Computed values

We ran rev-vdW-DF2 on monoclinic tin niobium telluride Sn2NbTe6 (space group C2/m) (remark: without LO-TO splitting) and found that its highest zone-center phonon frequency is 179 cm⁻¹. We ran SevenNet-0 (machine-learned potential) on trigonal palladium indium antimonide Pd9InSb2 (space group P-3m1) (sheared by +6.75% between the [0001] and [1-100] axes) (remark: without LO-TO splitting) and found that its highest zone-center phonon frequency is 178 cm⁻¹. When rhombohedral cesium rubidium rhodium fluoride Cs2RbRhF6 (space group R-3) is calculated with DFT-PBEsol (remark: without LO-TO splitting), the highest zone-center phonon frequency is 533 cm⁻¹. We ran HISS on VAl3 (space group Pm-3m) (at 12 GPa) (remark: without LO-TO splitting) and found that its highest zone-center phonon frequency is 437 cm⁻¹. We ran DFT (LDA) on monoclinic chlorine (space group P2_1/c) (at a pressure of 3 GPa) (remark: without LO-TO splitting) and found that its highest zone-center phonon frequency is 427 cm⁻¹. When Cl (Cmce) at ambient pressure is measured, the highest zone-centre phonon is 540 cm⁻¹ (15 K, Raman spectroscopy). When rhombohedral Ra2LaSbO6 (space group R-3) (+0.75% axial strain in the [11-20] direction) is calculated with DFT-r2SCAN (remark: without LO-TO splitting), the highest zone-center phonon frequency is 718 cm⁻¹. When tetragonal rutile tin dioxide (-0.75% (100) biaxial strain) is calculated with PBEsol+D3(BJ)-ATM+SOC (remark: without LO-TO splitting), the highest zone-center phonon frequency is 752 cm⁻¹. In the lab, unstrained SnO2 (rutile, P42/mnm) shows a highest zone-centre phonon of 776 cm⁻¹ (B2g Raman). We ran DFT-r2SCAN on NiAs-type IrSn (+1.5% (11-20) biaxial strain) (remark: without LO-TO splitting) and found that its highest zone-center phonon frequency is 169 cm⁻¹. We ran DFT-PBEsol on tetragonal beryllium oxide (space group P4_2/mnm) (at a pressure of 10 GPa) (remark: without LO-TO splitting) and found that its highest zone-center phonon frequency is 1001 cm⁻¹. Experimentally, BeO (bromellite, P63mc) at ambient pressure has a highest zone-centre phonon of 1097 cm⁻¹ (Raman). We ran DFT-r2SCAN on rhombohedral lutetium copper oxide LuCuO2 (space group R-3m) (+1% (10-10) biaxial strain) (remark: without LO-TO splitting) and found that its highest zone-center phonon frequency is 674 cm⁻¹. We ran GAM on orthorhombic intermetallic TiIr (space group Cmmm) (+1.5% (001) biaxial strain) (remark: without LO-TO splitting) and found that its highest zone-center phonon frequency is 293 cm⁻¹. When rhombohedral Ga5PAs3Sb (space group R3m) (+2.25% axial strain in the [11-20] direction) is calculated with PET-OMat-S (machine-learned potential) (remark: without LO-TO splitting), the highest zone-center phonon frequency is 335 cm⁻¹.